SevenNet-0 (machine-learned potential) gives Ca3 O8 Ta2 (R-3m) (remark: without LO-TO splitting) a highest zone-center phonon frequency of 887 cm⁻¹.
SevenNet-0 (machine-learned potential) gives Li1 Pd1 Si1 Y1 (F-43m) (remark: without LO-TO splitting) a highest zone-center phonon frequency of 350 cm⁻¹.
DFT (PBEsol) predicts that C1 Ge1 Si10 (P3m1) (remark: without LO-TO splitting) has a highest zone-center phonon frequency of 719 cm⁻¹.
DFT (PBEsol) gives MgZnSSe (R3m) (at 1.5 GPa) (remark: without LO-TO splitting) a highest zone-center phonon frequency of 392 cm⁻¹.
SevenNet-l3i5 (machine-learned potential) predicts that O4 Pb1 Pt1 (I4_1md) (with the lattice vectors of SnPtO4) (remark: without LO-TO splitting) has a highest zone-center phonon frequency of 715 cm⁻¹.
HSE06 hybrid DFT gives Au1 Ca1 Mn1 Si2 (I-4m2) (remark: without LO-TO splitting) a highest zone-center phonon frequency of 428 cm⁻¹.
rVV10 gives Cl3 Na1 Zn1 (Cmc2_1) (remark: without LO-TO splitting) a highest zone-center phonon frequency of 314 cm⁻¹.
PET-OMAD-S (machine-learned potential) predicts that Si7C (I-42m) (remark: without LO-TO splitting) has a highest zone-center phonon frequency of 684 cm⁻¹.
DFT (PBEsol) predicts that ZrTiGe2 (P2/m) (remark: without LO-TO splitting) has a highest zone-center phonon frequency of 275 cm⁻¹.
PET-MAD-S 1.6 (machine-learned potential) predicts that Hg1 Pb2 Se6 Sn3 (C2/m) ([010] axis strained uniaxially by -3%) (remark: without LO-TO splitting) has a highest zone-center phonon frequency of 200 cm⁻¹.
HSE06+D3(BJ) predicts that C2HgN2 (I-42d) (at 1.5 GPa) (remark: without LO-TO splitting) has a highest zone-center phonon frequency of 2327 cm⁻¹. Experiment gives C2HgN2 (I-42d) at ambient pressure a highest zone-centre phonon of 2194 cm⁻¹ (infrared spectroscopy).
MACE-MPA-0 (machine-learned potential) gives Ge1 K1 Sb1 (P3m1) (remark: without LO-TO splitting) a highest zone-center phonon frequency of 182 cm⁻¹.
DFT (PBEsol) gives Cu5Si (P-62m) (-2% uniaxial strain along [11-20]) (remark: without LO-TO splitting) a highest zone-center phonon frequency of 296 cm⁻¹.
DFT (PBEsol) gives Ag1 Cu1 Ge1 Hg1 Se4 (I-4) (remark: without LO-TO splitting) a highest zone-center phonon frequency of 256 cm⁻¹.
HSE06 hybrid DFT predicts that LaScNi2Sn2 (P-3m1) (+0.75% shear strain between [11-20] and [0001]) (remark: without LO-TO splitting) has a highest zone-center phonon frequency of 234 cm⁻¹.
r2SCAN meta-GGA predicts that InAl3As3P (Pm) (remark: without LO-TO splitting) has a highest zone-center phonon frequency of 403 cm⁻¹.
HSE06 hybrid DFT predicts that LaRh2NiB (P4/mmm) (remark: without LO-TO splitting) has a highest zone-center phonon frequency of 459 cm⁻¹.
DFT (PBEsol) predicts that Ag4 Nb1 Pt1 (F-43m) (with the lattice vectors of NbPtCu4) (remark: without LO-TO splitting) has a highest zone-center phonon frequency of 556 cm⁻¹.
DFT (PBEsol) predicts that Ruddlesden–Popper NaLaTiO4 (remark: without LO-TO splitting) has a highest zone-center phonon frequency of 859 cm⁻¹.
r2SCAN meta-GGA gives ReFe2Ni (P4/mmm) (at 2.5 GPa) (remark: without LO-TO splitting) a highest zone-center phonon frequency of 280 cm⁻¹.
DFT (PBEsol) gives PbF2 (P42/mnm) (remark: without LO-TO splitting) a highest zone-center phonon frequency of 374 cm⁻¹. In the lab, PbF2 (Fm-3m) shows a highest zone-centre phonon of 257 cm⁻¹ (300 K, Raman scattering).
r2SCAN meta-GGA predicts that Cd1 Mg1 S3 Zn1 (Cm) (remark: without LO-TO splitting) has a highest zone-center phonon frequency of 351 cm⁻¹.
HISS gives CrB-type VB (Cmcm) ([010] axis strained uniaxially by -0.8%) (remark: without LO-TO splitting) a highest zone-center phonon frequency of 813 cm⁻¹.
r2SCAN meta-GGA gives Ga2PSb (R3m) (-2.4% biaxial strain in the (0001) plane) (remark: without LO-TO splitting) a highest zone-center phonon frequency of 364 cm⁻¹.